Formula	Space group	Case	Method	Remark	Result	experiment
GeHf2SiZn2	C2/m	-	DFT-r2SCAN	-	shear modulus 63 GPa; modulus of elasticity 163 GPa	-
Co3LaNi2	P6/mmm	-	DFT-r2SCAN	-	cell volume per atom 14 Å³ per atom	-
Ba2H6Rh (110) surface	Fm-3m	-	DFT-r2SCAN	-	surface energy per unit area 0.6 J m⁻²	-
Al5LiMg2Te10	I-4	-	r²SCAN+rVV10	-	cell volume per atom 32 Å³ per atom	-
GaLa3Se6	Cmc2_1	-	r²SCAN+rVV10	-	density ρ 5.46 g/cc; energy above the convex hull of competing phases 20 meV atom⁻¹; cohesive energy 5.12 eV/atom	-
GeNb2Mo2S8	Cmce	-	r²SCAN+rVV10	-	density ρ 4.72 g/cc; energy above the convex hull of competing phases 22 meV atom⁻¹; cohesive energy 5.19 eV/atom	-
Co4GaAl3	Im-3m	-	DFT-r2SCAN	-	cell volume per atom 11 Å³ per atom	-
Cu3O4Rb2	C2/m	-	r²SCAN+U	-	net magnetization 0.0 μB/atom	-
Fe2PtSi	F-43m	-	DFT-r2SCAN	-	heat of formation -0.3 eV/atom	-
CuPt2	C2/m	-	r²SCAN+rVV10	-	K_0 247 GPa	-
CsO2Sc	P6_3/mmc	face: (0 0 1)	a learned potential, on slabs that it relaxed and DFT didn't	-	Wulff-averaged surface energy from slabs optimized by a machine learning interatomic potential without DFT relaxation 0.42 J m⁻²; area fraction of the dominant facet family in the Wulff shape (MLIP-relaxed slabs, no DFT relaxation) 43 %; flatness of the equilibrium crystal shape from slabs relaxed with a machine-learning potential rather than DFT 1.19; elongation of the Wulff construction from slabs optimized with a machine learning interatomic potential but not with DFT 1; equilibrium morphology sphericity (slabs optimised by ML potential, not by DFT) 0.89; area fraction of {001} facets in the Wulff shape (MLIP-relaxed slabs, no DFT relaxation) 35 %	-
ordered Ge0.25Si0.75	R-3m	-	DFT-HSE06	-	calculated smallest direct band-gap energy E_g,dir 1.85 eV; calculated electronic band gap E_g with SOC included 1.00 eV	-
O14RhRu3Tl4	R-3m	-	DFT-HSE06	-	calculated band gap E_g 0.0 eV	-
W4CuSi7	P4mm	-	DFT-r2SCAN	-	cell volume per atom 13 Å³ per atom	-
Mo4SiTe8	F-43m	-	r²SCAN+rVV10	-	net magnetization 0.0 μB/atom	-
CdI2Se3 (11-20) surface	P-3	-	DFT-r2SCAN	perhaps lowered by a distortion	surface energy per unit area 0.1 J m⁻²	-
Cu2GeSiTi2 (120) surface	Pmn2_1	-	DFT-r2SCAN	-	surface energy per unit area 1.6 J m⁻²	-
germanium selenide	P-3m1	-	r²SCAN+D4	-	calculated smallest direct band-gap energy E_g,dir 0.65 eV	GeSe (orthorhombic layered, Pnma): smallest direct gap = 1.21 eV (300 K, photoreflectance)
Ba8O15	I4mm	-	DFT-r2SCAN	-	cell volume per atom 17 Å³ per atom	-
BeGe3TeTi2	P4/nmm	-	DFT-r2SCAN	-	K_0 54 GPa	-
BaK2O16P4V2	P-1	-	r²SCAN+U	the magnetic order is undecided	net magnetization 0.1 μB/atom	-
AuBa24O36Zr5	P-1	-	r²SCAN0	the magnetic order is undecided	maximum local moment m_max 0.34 Bohr magnetons; magnetization 0.01 T	-
HfLi2MgN4Zr	P2/c	-	DFT-r2SCAN	-	K_0 164 GPa	-
KO2Ti (0001) surface	R-3m	-	DFT-r2SCAN	-	surface energy per unit area 0.4 J m⁻²	-